Calculated properties

| compound | space group | system | method | remark | result | experimental value |
|---|---|---|---|---|---|---|
| cubic potassium cadmium fluoride | - | - | PBE | - | calculated direct gap Eg,dir 4.510 eV | - |
| Al3GaS6 | R3 | +2.25% uniaxial strain along [0001] | WC | - | calculated direct gap Eg,dir 1.921 eV | - |
| rhombohedral ordered Ge1.5Si1.5N4 | No. 146 | - | MACE-MPA-0+D3(BJ) (machine-learned potential) | without LO-TO splitting | maximum zone-center phonon frequency (no LO-TO splitting) 902 cm⁻¹ | - |
| NbTa2Si6 | C222 | - | rev-vdW-DF2 | - | calculated band-gap energy 0.00 eV | - |
| orthorhombic Ag11CuSn4 | No. 38 | - | PBE | - | density of states N(E) averaged over approximately EF ± 0.4 eV 0.273 states/eV per atom | - |
| tetragonal LaZnPO | No. 129 | ε_biax = +0.5% in the (100) plane | PBE | - | calculated band-gap energy 0.63 eV | unstrained LaZnPO (P4/nmm): band gap = 1.5 eV (approximate) |
| rhombohedral AuAlNI | No. 160 | - | r2SCAN+D3(BJ) | - | density 7.388 g cm⁻³; average nearest-neighbor distance 2.447 Å; a-axis lattice constant 3.101 Å; lattice parameter c 29.54 Å; Al-site bond length averaged over the 3 nearest neighbours 1.793 Å | - |
| monoclinic Sn6TeS2Se3 | No. 8 | - | PBE | - | enthalpy of formation -0.35 eV atom⁻¹ | - |
| InGaS2 | - | sheet | LDA | doubtful | hole effective mass mh* harmonically averaged over directions 2.246 mₑ | - |
| trigonal BiScO3 (bismuth scandate) | No. 156 | - | rSCAN | - | electron band mass 0.35 mₑ | - |
| FePtPdNi | Pmmm | +2.4% biaxial strain in the (010) plane | EAM (force field) | - | energy relative to the unstrained structure 7.172 meV per atom; average of the two in-plane principal stresses (tension taken as positive) 3.491 GPa | - |
| BaTaS3 | P63/mmc | - | r2SCAN+D3(BJ)-ATM | doubtful: it includes the strain energy of another functional's geometry | enthalpy of formation -1.84 eV atom⁻¹ | - |
| rutile vanadium dioxide | - | spin-paired calculation | PW91 | - | cell volume per atom 9.9 Å³ per atom | VO2 (P42/mnm): volume = 9.77 Å³/atom (diffraction) |
| rhombohedral CaTiO2F2 | No. 160 | - | SevenNet-0 (machine-learned potential) | - | K0 126 GPa | - |
| rhombohedral SrLi2Ga | No. 166 | - | PBE | - | enthalpy of formation -0.24 eV atom⁻¹ | - |
| cubic Na3YBr6 (sodium yttrium bromide) | No. 225 | under 6 GPa | GLLB-SC | - | calculated band-gap energy 6.92 eV | - |
| tetragonal HfSiO4 (hafnium silicate) | No. 109 | under 15 GPa | LDA | - | cell volume per atom 9.4 Å³ per atom | HfSiO4 (I41/amd) at ambient pressure: volume = 10.73 Å³/atom (diffraction) |
| HfZr5N6 | P2/m | +2.4% biaxial strain in the (001) plane, other dimensions held | PET-OMat-S (machine-learned potential) | - | energy relative to the unstrained structure 22.33 meV per atom; average of the two in-plane principal stresses (tension taken as positive) 11.89 GPa | - |
| hexagonal ordered Sn0.5Si0.5C | No. 186 | ε_biax = -1.6% in the (0001) plane | PBE+D3(BJ) | - | calculated direct gap Eg,dir 2.346 eV | - |
| monoclinic Cd3S2Se | No. 8 | ε_biax = -2.25% in the (100) plane | TPSS | - | electron band mass 0.12 mₑ | - |
| orthorhombic MgZn2Te3 | No. 44 | ε_biax = +3% in the (001) plane | r2SCAN | - | calculated band-gap energy 1.86 eV | - |
| TaVSi4 | P2 | +1% biaxial strain in the (100) plane | PET-OMAD-S (machine-learned potential) | - | energy relative to the unstrained structure 3.455 meV per atom; average of the two in-plane principal stresses (tension taken as positive) 4.043 GPa | - |
| Mo2CrN3 | Cmc21 | +1.2% biaxial strain in the (001) plane | PET-OMat-S (machine-learned potential) | - | energy relative to the unstrained structure 2.929 meV per atom; average of the two in-plane principal stresses (tension taken as positive) 3.986 GPa | - |
| α-molybdenum ditelluride | - | uniaxial strain ∥ [11-20]: -1% | r2SCAN+rVV10 | - | lattice parameter c 14.23 Å; density 7.584 g cm⁻³; average nearest-neighbor distance 2.719 Å; shortest Mo–X distance (X in the first shell) 2.719 Å; longest Mo bond length in the first coordination shell 2.726 Å; avg. transverse strain εT 0.199 % | unstrained MoTe2 (hexagonal, P63/mmc): density = 7.7 g/cm³ (298 K); unstrained MoTe2 (P63/mmc): a = 3.52, c = 13.91 Å (single crystal, 100 K, single-crystal X-ray diffraction) |
| MnS | P63/mmc | at 2 GPa | PBEsol | - | density of states N(E) averaged over approximately EF ± 0.2 eV 0.590 states/eV per atom; spin polarisation near the Fermi level -18.85 %; highest spin magnetic moment among all atomic sites 1.933 μB | MnS (α, Fm-3m) at ambient pressure: ordered moment = 5 μB (for Mn, low temperature, neutron diffraction) |
| Si5Ge3 | P-43m | at 1 GPa | PET-MAD-S 1.6 (machine-learned potential) | without LO-TO splitting | maximum zone-center phonon frequency (no LO-TO splitting) 473 cm⁻¹ | - |
| B2 AuZn | No. 221 | - | rSCAN | doubtful: it includes the strain energy of another functional's geometry | energy relative to the P63/mmc phase -51.66 meV per atom | - |
| monoclinic AuAsP2O7 | No. 5 | - | PBEsol | - | hole effective mass mh* harmonically averaged over directions 1.977 mₑ | - |
| AuPd3In4 | P3m1 | - | PBEsol | - | density 10.73 g cm⁻³; average nearest-neighbor distance 2.739 Å; a-axis lattice constant 3.191 Å; lattice parameter c 17.12 Å; Pd-site bond length averaged over the 6 nearest neighbours 2.740 Å | - |
| orthorhombic LiMgAs | No. 62 | - | PBE+D3(BJ) | - | calculated direct gap Eg,dir 1.668 eV | - |
| tetragonal HfO2 (hafnia) | No. 137 | ε_biax = +1.5% in the (110) plane | revPBE | - | energy relative to the unstrained structure 5.323 meV per atom; average of the two in-plane principal stresses (tension taken as positive) 5.012 GPa | - |
| cubic ordered BaZr0.5Ti0.5O3 | No. 225 | - | GW (G0W0 from PBE) | - | calculated direct gap Eg,dir 3.716 eV | - |